Calculated properties

V2Fe4BeSi in P4/mmm
functional: PBE
E_f: -0.44 eV/atom

TlAcTe2 in Fm-3m
functional: optB88-vdW
crystal density: 8.47 g/cm³

CsAgBr3 in I4/mcm
functional: r2SCAN
E_f: -1.10 eV/atom

orthorhombic LaFeO3 in Pnma
functional: PBE
crystal density: 6.51 g/cm³
energy relative to the most stable decomposition products: -21 meV atom⁻¹
cohesive energy: 6.10 eV/atom
observed: density = 6.63 g/cm³ (orthorhombic)

Cs3AuSn4 in Pmmn
functional: HSE06
calculated Eg^dir: 1.22 eV

MnSnN2 in Pna21
functional: a study of an altermagnet's splitting in HSE06 (with r²SCAN+rVV10's k-mesh correction)
HSE06-calculated average altermagnetic (AM) splitting of opposite-spin bands: 0.022 eV

Li6YBi3 in P-3m1
functional: r2SCAN
net magnetic moment μ: 0.00 μ_B/atom

ZrNb3Ru4 in Im-3m
functional: PBE
crystal density: 9.85 g/cm³
cohesive energy: 7.05 eV/atom
total density of states (TDOS) at EF: 1.47 per eV per atom

Tl4HgSe3 in Ibam
functional: HSE06
calculated Eg^dir: 0.79 eV

TiI2F2 in I4/mmm
functional: HSE06
calculated Eg^dir: 0.84 eV

ThTi2N4 in P2/c
functional: r2SCAN
crystal density: 6.85 g/cm³
energy relative to the most stable decomposition products: 49 meV atom⁻¹
cohesive energy: 6.63 eV/atom

Li3Hg in P4122
functional: r2SCAN
volume per atom: 17.7 Å3/atom
observed: Li3Hg (Fm-3m): volume = 17.65 Å³/atom (diffraction)